Simulation summary

According to PET-OMAD-S (machine-learned potential), zincblende MgSe (F-43m) has a cell volume per atom of 26.2 Å^3/atom.
According to SevenNet-0 (machine-learned potential), Hf2TiC3 (P-3m1) has a K0 of 247 GPa.
According to HSE06@PBE, RbO3Br (R3m) (-1% biaxial strain in the (0001) plane) has a computed minimum vertical band gap of 5.197 eV.
According to LAK, Ta3Nb (Fm-3m) (remark: doubtful: it includes the strain energy of another functional's geometry) has an alloy formation energy referenced to the Im-3m phases of niobium and tantalum of 5.772 meV atom⁻¹.
At the PBEsol+SOC level, IrCu (P-6m2) shows a DOS within ~0.2 eV of EF of 1.149 states/eV per atom and an avg. Fermi velocity vF of 2.699 10⁵ m/s.
According to DFT-PBEsol, SnSi3 (R3m) (on the lattice of GeSi3) has a DOS within ~0.2 eV of EF of 0.088 states/eV per atom.
At the PBEsol on HSE06 bands + SOC level, B1 CaTe (+2% biaxial strain in the (001) plane) shows a μn (directional avg., T = 300 K) of 78.45 cm² V⁻¹ s⁻¹, an electron mobility at 300 K averaged over directions in the strained plane of 79.62 cm² V⁻¹ s⁻¹, a μe,⊥(300 K) along the strain-plane normal of 76.12 cm² V⁻¹ s⁻¹, an orientation-averaged mobility of holes at 300 K of 63.52 cm² V⁻¹ s⁻¹, an average μh in the strain plane at 300 K of 62.80 cm² V⁻¹ s⁻¹ and a hole mobility μh normal to the plane of strain at 300 K of 64.96 cm² V⁻¹ s⁻¹.
According to RPBE, frankdicksonite (BaF2) (-2% biaxial strain in the (111) plane) has a cell volume per atom of 20.8 Å^3/atom. Experimentally, unstrained BaF2 (Fm-3m) has a volume of 19.86 Å³/atom (diffraction).
At the GW (G0W0 from PBEsol) level, w-BN (P6_3mc) (+1.6% biaxial strain in the (11-20) plane) shows a computed VBM–CBM gap of 6.65 eV. When unstrained BN (hexagonal, P63/mmc) is measured, the band gap is 6.4 eV (approximate).
At the DFT-r2SCAN level, HfZr2NbN4 (P-6m2) shows a DOS within ~0.2 eV of EF of 0.352 states/eV per atom, a polycrystalline shear modulus in the Voigt-Reuss-Hill approximation of 161.0 GPa, a Hill Young's modulus EH of 405.0 GPa, an elastic stiffness constant C11 of 526.0 GPa, an elastic stiffness constant C12 of 153.6 GPa and an elastic stiffness constant C13 of 148.9 GPa.
According to DFT-PBEsol, TaTiC2 (P4/nmm) (2 + 2 superlattice) has a phonon-limited basal-plane resistivity at 300 K of 13.15 μΩ·cm, a ρph(300 K) along c of 29.18 μΩ·cm, an e-ph coupling constant of 0.400 and an electronic MFP λe (T = 300 K) of 8.069 nm.
According to PET-MAD-S 1.6 (machine-learned potential), TiInN2 (P4/nmm) (2 + 2 superlattice) has a polycrystalline shear modulus in the Voigt-Reuss-Hill approximation of 128.5 GPa, a Hill Young's modulus EH of 319.6 GPa, a VRH Poisson's ratio of 0.244, a polycrystalline P-wave velocity of 7.324 km s⁻¹, a transverse acoustic velocity vT in polycrystalline form of 4.263 km s⁻¹ and a Debye characteristic temperature from elastic data of 629.4 K.